At the r²SCAN level, Pt4Au5P [Cmcm] shows an average volume per atom of 16.4 Å³ per atom. According to r²SCAN, ordered ScGa0.5Al0.5 [Fm-3m] has an average volume per atom of 18.9 Å³ per atom. At the r2SCAN+rVV10 level, Bi1 La1 O5 Ru1 [C2/m] shows an average volume per atom of 13.9 Å³ per atom. According to r2SCAN+rVV10, osmium(V) chloride [P-1] has an average volume per atom of 24.3 Å³ per atom. At the r2SCAN+U level, Al1 Co1 Fe2 In3 O10 [R3m] shows an average volume per atom of 11.6 Å³ per atom. At the r²SCAN level, Co1 O7 Ta2 [I-4m2] shows an average volume per atom of 12.6 Å³ per atom. According to r²SCAN, O4 Ru1 Tl1 [P1] has an average volume per atom of 12.8 Å³ per atom. As measured, AlF3 (R-3c) has a volume of 10.90 Å³/atom (diffraction). At the r²SCAN level, alpha-AlF3 [R-3c] shows an average volume per atom of 10.8 Å³ per atom. At the r2SCAN+rVV10 level, Bi1 Sb1 Se4 [C2/m] shows an average volume per atom of 27.7 Å³ per atom. According to r²SCAN, Ag1 Ba2 O5 Ta1 [Cmcm] has an average volume per atom of 17.3 Å³ per atom. According to r²SCAN, C3 Nb2 Ta1 [P6_3/mmc] has an average volume per atom of 11.3 Å³ per atom. At the r2SCAN+U level, ZnFe2V3O11 [P-1] shows an average volume per atom of 12.3 Å³ per atom. At the r2SCAN+rVV10 level, Sc2TaS5 [P63/mmc] shows an average volume per atom of 20.8 Å³ per atom. In experiments on VSe (P63/mmc), the volume is 16.59 Å³/atom (diffraction). At the r2SCAN+rVV10 level, vanadium(II) selenide [R-3m] shows an average volume per atom of 18.4 Å³ per atom. According to r2SCAN+rVV10, Hg2 Se1 [P-3m1] has an average volume per atom of 24.0 Å³ per atom. At the r²SCAN level, Fe1 Si1 Tb1 [I4_1md] shows an average volume per atom of 19.1 Å³ per atom. According to r2SCAN+rVV10, Ag1 Fe1 Te4 Zn2 [I-42m] has an average volume per atom of 28.8 Å³ per atom. According to r²SCAN, O1 Sc1 Sr1 [P2/m] has an average volume per atom of 26.6 Å³ per atom. As measured, Ca1 Si1 Sr1 (Pnma) has a volume of 30.63 Å³/atom (diffraction). According to LAK, Ca1 Si1 Sr1 [P-62m] has an average volume per atom of 30.4 Å³ per atom. At the r²SCAN level, Ta2VN5 [P21/c] shows an average volume per atom of 12.2 Å³ per atom. According to r²SCAN, Au1 Cd2 Cs1 [R3m] has an average volume per atom of 34.6 Å³ per atom. At the r²SCAN level, Al1 Ir1 Mn1 [P4/mmm] shows an average volume per atom of 13.9 Å³ per atom. Measurements on Ag2Se (P212121) find a volume of 19.80 Å³/atom (diffraction). According to r2SCAN+rVV10, Ag2Se [P4/nmm] has an average volume per atom of 19.5 Å³ per atom. According to r²SCAN, K1 Na2 Sc2 Se6 Ti1 [C2/m] has an average volume per atom of 23.5 Å³ per atom.